Computed values

When titanium tin carbide MAX phase is calculated with vdW-DF-cx, the lattice constant a is 3.147 Å and the lattice constant c is 13.634 Å. As measured, it has a = 3.163, c = 13.675 Å.
When calcite-type cobaltous carbonate is calculated with HSE06+D3 (remark: D3 may have made this false), the lattice constant a is 4.642 Å and the lattice constant c is 14.822 Å. In the lab, it shows a = 4.658, c = 14.958 Å (calcite type (cobalticalcite), 299 K, X-ray diffraction).